DFT results

compound & symmetry & case & method & remark & result & measured \\
\hline
PtTe2 & - & sheet & DFT-LDA & - & mean in-plane stiffness (2D Young's modulus) 64.19 N/m & - \\
Ca$_3$FeN$_3$ & P6$_3$/m & +1% (0001) biaxial strain & DFT (PBEsol) & - & magnetization M 0.00 Bohr magnetons per atom & - \\
HfO$_6$Pb$_2$Ti & Pmm2 & - & DFT (PBE) & doubtful & hole conductivity effective mass (directional harmonic mean) 0.552 mₑ & - \\
body-centered cubic Ni & - & - & optB86b-vdW & - & calculated VBM–CBM gap 0.00 eV & Ni (Fm-3m): band gap 0 eV (a metal, no gap) \\
W2SeTe3 & P3m1 & +1.2% uniaxial strain along [11-20] & rev-vdW-DF2 & - & unit-cell edge length a 3.490 Å; length of lattice vector c 13.83 Å; density ρ 9.370 g/cm^3; mean nearest-neighbour (NN) spacing 2.679 Å; shortest bond length from Se to its first coordination sphere 2.572 Å; maximum distance from Se to its first-shell neighbors 2.581 Å & - \\
AlKTe$_2$ & I4/mcm & -1% (001) biaxial strain & DFT (PBEsol) & without LO-TO splitting & maximum zone-center phonon frequency (no LO-TO splitting) 336 cm^-1 & - \\
VPt2Se6 & C2/m & -4.5% biaxial strain in the (001) plane & PBE+D3(BJ) & - & magnetization M 0.14 Bohr magnetons per atom & - \\
AlAs$_4$GaIn$_2$ & Pmm2 & +1.2% (010) biaxial strain & DFT (PBEsol) & - & maximum distance from Ga to its first-shell neighbors 2.502 Å; (010) out-of-plane strain -0.754 % & - \\